Computed values

crystal & space group & case & functional & volume [A^3/atom] & experimental value \\
\hline
elpasolite K$_2$NaAlF$_6$ & - & (110) biaxial strain, ε = +2% & DFT-PBEsol & 14 & unstrained K2NaAlF6 (Fm-3m): volume = 13.36 Å³/atom (diffraction) \\
Ru$_3$Pt & Pm$\bar{3}$m, cubic & - & DFT (LDA) & 13 & - \\
CuAlNCl & R3m, rhombohedral & - & vdW-DF-cx & 16 & - \\
In$_3$GaAsSb$_3$ & Pmm2, orthorhombic & - & PET-OMAD-S (machine-learned potential) & 31 & - \\
cubic Nb$_3$Sn & - & - & DFT-PBEsol & 18 & volume = 18.42 Å³/atom (diffraction) \\
Zn4SnSe4Te & R3m & - & DFT-PBE & 31 & - \\
Mn$_2$Ni$_2$N & Cmmm, orthorhombic & - & PET-OMat-S (machine-learned potential) & 11 & - \\
AuPdSn$_2$ & P$\bar{3}$m1, trigonal & - & DFT (LDA) & 20 & - \\
V$_2$Al & P4$_2$/mnm, tetragonal & - & PET-OMat-S (machine-learned potential) & 14 & - \\
GaAl$_3$P$_2$Sb$_2$ & P$\bar{4}$m2, tetragonal & (001) biaxial strain, ε = +1% & SevenNet-l3i5 (machine-learned potential) & 25 & - \\
InLiO & P4/mmm, tetragonal & - & DFT (LDA) & 13 & - \\
B1 CsCl & - & - & DFT-PBE & 44 & volume = 43.24 Å³/atom (diffraction) \\
WMo$_2$N$_3$ & P$\bar{3}$m1, trigonal & - & DFT (LDA) & 10 & - \\
ScGeSbTe$_4$ & F222, orthorhombic & F222 ordering & PET-OMat-S (machine-learned potential) & 31 & - \\
Mo$_4$FeSe$_8$ & F$\bar{4}$3m, cubic & - & DFT-PBEsol & 20 & - \\
Sr2HfZrO6 & P21/c & +0.8% biaxial strain in the (001) plane & MACE-MPA-0 (machine-learned potential) & 14 & - \\
Ge$_3$N$_4$ & I$\bar{4}$3d, cubic & - & DFT-PBEsol & 11 & - \\
TiSiO4 & F-43m & at 5 GPa & PET-OMat-S (machine-learned potential) & 20 & - \\
FeO & Fm$\bar{3}$m, cubic & - & CHGNet 0.3.0 (machine-learned potential) & 11 & volume = 10.12 Å³/atom (298 K, diffraction) \\
TiSi$_2$O$_6$ & C2, monoclinic & (100) biaxial strain, ε = -1% & DFT-PBEsol & 14 & - \\
Sb$_2$RuAlO$_6$ & C2/m, monoclinic & at 12 GPa & PET-OMat-S (machine-learned potential) & 11 & - \\
Sr$_2$TiSnO$_6$ & Fm$\bar{3}$m, cubic & - & DFT-PBEsol & 13 & - \\
SnNbGe2 & Pmm2 & - & DFT-PBE & 25 & - \\
Hf$_2$Zr$_2$TiN$_5$ & Immm, orthorhombic & (010) biaxial strain, ε = -3% & DFT-PBEsol & 11 & - \\
ZrTi3Si4 & Pm & - & PET-OMAD-S (machine-learned potential) & 15 & - \\
Zn$_2$NCl & P3m1, trigonal & - & r²SCAN+D4 & 16 & - \\
GeSi$_2$ & C2/m, monoclinic & -1.5% uniaxial strain parallel to [100] & Tersoff (force field) & 21 & - \\
CdPbSSe & R3m & - & DFT-PBEsol & 24 & - \\
monazite-type BiPO$_4$ & - & - & SevenNet-0 (machine-learned potential) & 13 & BiPO4 (P21/m): volume = 13.44 Å³/atom (diffraction) \\
KCaCO$_3$F & P$\bar{6}$m2, hexagonal & (0001) biaxial strain, ε = -1% & PET-MAD-S 1.6 (machine-learned potential) & 14 & unstrained KCaCO3F (P-6m2): volume = 14.32 Å³/atom (293 K, diffraction) \\
Ge2Si & P3m1 & +1.5% uniaxial strain along [11-20] & DFT-PBEsol & 22 & - \\
YScBN$_3$ & P3m1, trigonal & - & DFT-PBE & 11 & - \\